Simulation summary

When MoTe2 (space group P6_3/mmc) is calculated with HSE06+D3, the formation enthalpy is -0.3 eV atom⁻¹. When MoTe2 (P21/m) is measured, the formation enthalpy is -84 kJ/mol (powder, 298.15 K, quoted from O'Hare and Hope).
When SSc2Si (space group R-3m) is calculated with r2SCAN+rVV10, the formation enthalpy is -1.4 eV atom⁻¹.
We ran DFT-r2SCAN on AlGeSr (space group P-6m2) and found that its formation enthalpy is -0.6 eV atom⁻¹.
We ran r2SCAN+rVV10 on Mo9NiSi6 (space group I-42m) and found that its formation enthalpy is -0.4 eV atom⁻¹.
We ran DFT-r2SCAN on NiCu7 (space group Fm-3m) and found that its formation enthalpy is 0.0 eV atom⁻¹.
We ran r2SCAN+U on double perovskite CaMnO6Ti2 (space group P4_2mc) and found that its formation enthalpy is -3.1 eV atom⁻¹.
When LiI (space group P63/mmc) is calculated with r2SCAN+rVV10, the formation enthalpy is -1.4 eV atom⁻¹. When LiI (Fm-3m) is measured, the formation enthalpy is -64.8 kcal/mol (single crystal, 298 K).
We ran r2SCANh on Pb3SnTe4 (space group Cmmm) and found that its formation enthalpy is -0.5 eV atom⁻¹.
When Ga2BiP (space group I-42d) is calculated with r2SCAN+rVV10, the formation enthalpy is -0.2 eV atom⁻¹.
When CaLaMnO6W (space group Pc) is calculated with r2SCAN+U, the formation enthalpy is -2.9 eV atom⁻¹.
We ran r2SCAN+rVV10 on Zn3MnSe4 (space group P-43m) and found that its formation enthalpy is -0.8 eV atom⁻¹.
When BeTe (space group F-43m) is calculated with DFT-r2SCAN, the formation enthalpy is -0.5 eV atom⁻¹.